Calculated properties

## zircon-type scandium arsenate (I4_1/amd)
r2SCAN results
electronic dielectric constant: 3.84
ε_ion: 8.86
optical index n: 1.96
birefringence: 0.145
normal-incidence reflectance below the band gap: 0.105
electronic polarizability αe: 8.03 Å³ per formula unit

## orthorhombic potassium gold selenide KAuSe (Cmcm), conduction-band electrons
r2SCAN + spin-orbit coupling results
thermoelectric power at 600 K and a carrier density of 1e+18 cm⁻³: -562 μV/K
thermoelectric power at 600 K and a carrier density of 1e+19 cm⁻³: -366 μV/K
thermoelectric power at 600 K and a carrier density of 1e+20 cm⁻³: -182 μV/K
thermoelectric power at 600 K and a carrier density of 1e+21 cm⁻³: -92 μV/K

## cubic Ti4CN3 (Pm-3m), absolute temperature 600 K
r2SCAN results
median free path ℓ of the phonons that carry heat: 81 nm
median vg of heat-carrying phonons: 5.3 km/s
κ-weighted median phonon relaxation time: 9.5 ps

## orthorhombic dicalcium germanide
r2SCAN results
r.m.s. amplitude of vibration of calcium parallel to the a axis at 298 K: 0.121 angstrom
b-axis RMS displacement of Ca at 298 K: 0.119 angstrom
u_rms,∥c(Ca, 298 K): 0.113 angstrom
r.m.s. amplitude of vibration of germanium parallel to the a axis at 298 K: 0.114 angstrom
b-axis RMS displacement of Ge at 298 K: 0.103 angstrom
u_rms,∥c(Ge, 298 K): 0.102 angstrom

## BaZrTeO6 (P-31c), holes
r2SCAN + spin-orbit coupling results
max. power factor/τ (T = 300 K): 11 ×10¹⁰ W/(m K² s)
max. power factor/τ (T = 600 K): 11 ×10¹⁰ W/(m K² s)
max. power factor/τ (T = 900 K): 11 ×10¹⁰ W/(m K² s)

## tetragonal silver(II) oxide (I4_1/a)
r2SCAN results
maximum polar LO phonon wavenumber: 571 cm⁻¹

## CdGeO3 ilmenite (R-3)
r2SCAN results
cell volume per atom: 11 Å^3/atom
expt.: CdGeO3 (C2/c): volume 12.98 Å³/atom (diffraction)

## tetragonal titanium rhenium boride Ti2ReB2 (P4/mbm), hole transport
r2SCAN + spin-orbit coupling results
remark: The undoped crystal's own electrons and holes change the coefficient by 10 μV/K or more up to 10²¹ per cm³ at 300 K, up to 10²¹ at 600 K and up to 10²¹ at 900 K, and the second set's often at heavier doping and lower temperature too. Those values hang on the overlap, and on giving electrons and holes the same relaxation time. r2SCAN can close a real gap. HSE06 gives these bands no gap
max. power factor/τ (T = 300 K): 0.86 ×10¹⁰ W/(m K² s)
max. power factor/τ (T = 600 K): 2.6 ×10¹⁰ W/(m K² s)
max. power factor/τ (T = 900 K): 5.4 ×10¹⁰ W/(m K² s)